DFT results

Cs2LiAsI6 (space group P4/mmm), +1% biaxial strain in the (001) plane | GGA-PBE | computed band gap: 0.00 eV
tetragonal ordered Mg0.25Zn0.75O (space group I-42m), +1.5% equibiaxial strain in (001) | HSE06@PBE | computed band gap: 2.91 eV [experiment: Mg0.25Zn0.75O (alloy, wurtzite, P63mc): band gap = 3.8 eV (film, 300 K, optical absorption)]
sinoite (disilicon dinitride oxide), +2% uniaxial strain parallel to [100] | GW (G0W0 from PBE) | computed band gap: 6.80 eV
orthorhombic silicon(IV) oxide (space group Fddd), +2.4% uniaxial strain parallel to [001] | GGA-PBEsol | computed band gap: 5.54 eV [experiment: unstrained SiO2 (hexagonal, P3121): band gap = 8.9 eV (direct)]
tetragonal SrCa6Ge (space group P4/mmm) | GGA-PBEsol | computed band gap: 0.00 eV
AlB3N3P (space group Imm2), at 4.5 GPa | GGA-PBE | computed band gap: 0.99 eV
BiAsSeTe2 (space group R3m) | HSE06 hybrid DFT (remark: doubtful: the step to a band edge, which was taken from another method's bands, may not hold here) | computed band gap: 0.15 eV
Mg3GeO4 (space group Cm) | rev-vdW-DF2 | computed band gap: 2.09 eV